With TPSS, we obtain for NbAs (space group I41md) an average volume per atom of 17.7 A^3/atom. Experimentally, it has a volume of 17.39 Å³/atom (diffraction).